First-principles data

[HSE06] ScZn₂LiO₄ (I4̄2m): computed smallest direct gap = 4.546 eV, hole eff. mass (directional harmonic avg.) = 2.503 m_0, G_Hill = 36.90 GPa, VRH Young's modulus = 99.33 GPa, stiffness matrix element C11 = 125.3 GPa, stiffness matrix element C12 = 96.23 GPa
[B1WC] rocksalt BaS (Fm3̄m): computed bandgap = 3.13 eV; vs lab value: band gap 3.81 eV (an indirect gap, at an unstated temperature)
[r2SCAN] Ni₈W (I4/mmm): a-axis length = 7.461 Å, c-axis length = 3.535 Å, density ρ = 11.03 g/cm³, mean nearest-neighbour (NN) spacing = 2.480 Å
[r²SCAN+D3(BJ)] BaHOCl (P63mc), on the lattice of BaHOBr (remark: without LO-TO splitting): highest-frequency Γ mode without LO–TO splitting = 3756 cm-1
[vdW-DF3-opt2] Bi₂SrO₄ (C2/m): computed bandgap = 2.63 eV
[SevenNet-0 (machine-learned potential)] Co₄TiSc (F4̄3m): polycrystalline longitudinal sound velocity = 5.567 km/s, polycrystalline shear wave velocity = 2.469 km/s, θ_D from elastic constants = 354.6 K
[PBEsol] InCu₂LaO₄ (P3̄m1): θ_D from elastic constants = 267.7 K
[PBEsol] Cu₂MgSiTe₄ (I4̄2m) (remark: doubtful): average ε_∞ = 11.40, zero-frequency electronic refractive index (directional average) = 3.376
[r²SCAN+SOC] Cu₂TaZr₃Hf₂ (I4mm): computed bandgap = 0.00 eV
[HSE06] AuBa₂ (P3̄m1), applied [112̄0]–[0001] shear of +4.5%: N(E) within ~0.2 eV of E_F = 0.697 states/eV per atom, ⟨v_F⟩ = 4.896 10⁵ m/s, strain energy per atom = 1.363 meV/atom, shear component of the stress tensor = 0.185 GPa
[r2SCAN] Ra₄TeSeF₄ (Cmmm): formation energy per atom = -3.28 eV per atom
[r²SCANh] AlGaCu₂OSe₃ (P1): computed smallest direct gap = 1.214 eV
[r2SCAN] LuBaO₆I (P312), (0001) in-plane biaxial strain of +1%: computed smallest direct gap = 2.889 eV
[PET-OMat-S (machine-learned potential)] Ga₂Ir₂Gd (I4/mmm) (remark: without LO-TO splitting): highest-frequency Γ mode without LO–TO splitting = 256 cm-1
[HSE12s] Ba₄As₂ClBr (P2/m): computed bandgap = 1.73 eV
[PET-OMat-S (machine-learned potential)] Pd4GeSi (P4/mmm): G_Hill = 40.62 GPa, VRH Young's modulus = 111.1 GPa, stiffness matrix element C11 = 182.6 GPa, stiffness matrix element C12 = 128.1 GPa, stiffness matrix element C13 = 120.5 GPa, stiffness matrix element C33 = 163.0 GPa
[r2SCAN] rocksalt PbTe, [111] axis strained uniaxially by +2.4%: strain energy per atom = 2.592 meV/atom, uniaxial stress (tension positive) = 1.011 GPa
[SevenNet-0 (machine-learned potential)] Ag₂Ge₄Sb₅As (Cm): formation energy per atom = 0.09 eV per atom
[PBEsol] K2SrSnS4 (I-42m), -4.5% biaxial strain in the (001) plane, other dimensions held: lowest ω_opt(Γ) (< 0 if imaginary) = 79.87 cm-1, average ε_∞ = 5.203, zero-frequency electronic refractive index (directional average) = 2.281, linear birefringence (e-ray index minus o-ray index) = 0.070
[r2SCAN] Zn₂Be₂SeS₃ (Cm): computed bandgap = 3.36 eV
[AM05] AlBNP (P3m1), +1.5% equibiaxial strain in (0001), other strain components zero: computed bandgap = 1.22 eV
[rVV10] Sb₃AsS₂Se₄ (Cm) (remark: doubtful: the cell and its end members may not have kept one structure): excess enthalpy over a mechanical mixture of R3̄m Sb₂SSe₂ and R3̄m As₂SSe₂ = 7.773 meV/atom
[LDA] Hf₂N₂Se (P3̄m1): formation energy per atom = -1.89 eV per atom
[r²SCAN+D3(BJ)] MgPdO3 (P6322): effective mass of electrons = 1.61 m_0
[PBEsol+SOC] Cu₂IrTa (I4/mmm): N(E) within ~0.2 eV of E_F = 0.499 states/eV per atom, ⟨v_F⟩ = 4.568 10⁵ m/s
[LDA] MnPtNi2 (P4/mmm): net magnetic moment μ = 0.97 μB per atom
[PBE0] beta-GaSe (P6₃/mmc): computed smallest direct gap = 2.472 eV; vs lab value: smallest direct gap 1.97 eV (powder, diffuse reflectance)
[r2SCAN] CdPb₃Se₃Te (R3m): effective mass of electrons = 0.21 m_0
[LAK] HfSe (P6₃/mmc): N(E) within ~0.4 eV of E_F = 0.287 states/eV per atom
[r2SCAN] Ca4N2Se (Cmcm) (remark: without LO-TO splitting): highest-frequency Γ mode without LO–TO splitting = 517 cm-1
[rVV10] Zr₃Se₄Te₂ (P3̄m1): mean atomic volume = 27.9 A^3/atom
[r2SCAN] BaS₂ (I4/mcm): formation energy per atom = -1.66 eV per atom